Calculated properties

RbKNaSb (space group P63mc)
functional: MS-PBEl
remark: doubtful: the cell isn't fully relaxed
formation energy: -0.41 eV per atom

SrO2 (space group P42/mnm)
functional: TPSS
remark: doubtful: it includes the strain energy of another functional's geometry
formation energy: -1.85 eV per atom
measured: SrO2 (I4/mmm): formation enthalpy = -633.6 kJ/mol (298 K, Kubaschewski thermochemical tables)

ZrNbCO (space group P4/mmm)
functional: RPA@r2SCAN
remark: doubtful: it includes the strain energy of another functional's geometry
formation energy: -1.54 eV per atom

In2GeBi2 (space group C2/m)
functional: DFT-LDA
remark: doubtful: it includes the strain energy of another functional's geometry
formation energy: 0.10 eV per atom

Nb2SbAu9 (space group P-3m1, #164)
functional: r2SCAN+D3(BJ)-ATM
remark: doubtful: a missing or small moment may come from starting with too little spin, or none
formation energy: 0.16 eV per atom

LiTaIrAl (space group F-43m, #216)
functional: GGA-PBEsol
formation energy: -0.67 eV per atom

stannite-type Cu2ZnSiTe4
functional: SCAN
formation energy: -0.18 eV per atom

Cd7ZnSe8 (space group P3m1, #156)
functional: PET-MAD-S 1.6 (machine-learned potential)
formation energy: -0.76 eV per atom

BeMgCd2Se4 (space group P-42m, #111)
functional: AM05
formation energy: -0.74 eV per atom

WRu (space group P4/nmm, #129)
functional: HSE06 hybrid DFT
formation energy: 0.14 eV per atom

MgCN2 (space group R-3m, #166)
functional: PET-OMat-S (machine-learned potential)
formation energy: -0.71 eV per atom
measured: formation enthalpy = -61 kcal/mol, or -0.661 eV/atom (298 K)

LaScIn2O6 (space group R-3, #148)
functional: HSE06 hybrid DFT
formation energy: -2.57 eV per atom

FeNi5Ga2 (space group I4/mmm, #139)
functional: PET-OMat-S (machine-learned potential)
formation energy: -0.24 eV per atom

Hf3Ti3MoW2Cu3 (space group Imm2, #44)
functional: PET-MAD-S 1.6 (machine-learned potential)
formation energy: -0.01 eV per atom

Sc2InSb (space group R-3m, #166)
functional: HSE06 hybrid DFT
formation energy: -0.65 eV per atom

CsKCdO2 (space group C2/m, #12)
functional: MACE-MPA-0 (machine-learned potential)
formation energy: -1.16 eV per atom

SrCa2Ga (space group P4/mmm, #123)
functional: HSE06 hybrid DFT
formation energy: -0.19 eV per atom

CdHgZn4Te6 (space group P3m1, #156)
functional: GGA-PBEsol
formation energy: -0.33 eV per atom

AgSe2O5 (space group C2/c, #15)
functional: vdW-DF2
formation energy: -0.73 eV per atom

Zn7S5SeTe (space group R3m, #160)
functional: HSE06 hybrid DFT
remark: doubtful: it includes the strain energy of another functional's geometry
formation energy: -0.55 eV per atom

LiSnP (space group P63mc, #186)
functional: DFT-LDA
remark: doubtful: it includes the strain energy of another functional's geometry
formation energy: -0.16 eV per atom

Zr3IrRhNiAl3 (space group P-6, #174)
functional: r2SCAN meta-GGA
formation energy: -0.88 eV per atom

KMgSb (space group P4/nmm)
functional: r2SCAN meta-GGA
remark: doubtful: it includes the strain energy of another functional's geometry
formation energy: -0.74 eV per atom

Au6Bi3Te2Se (space group Cm, #8)
functional: GGA-PBEsol
formation energy: -0.05 eV per atom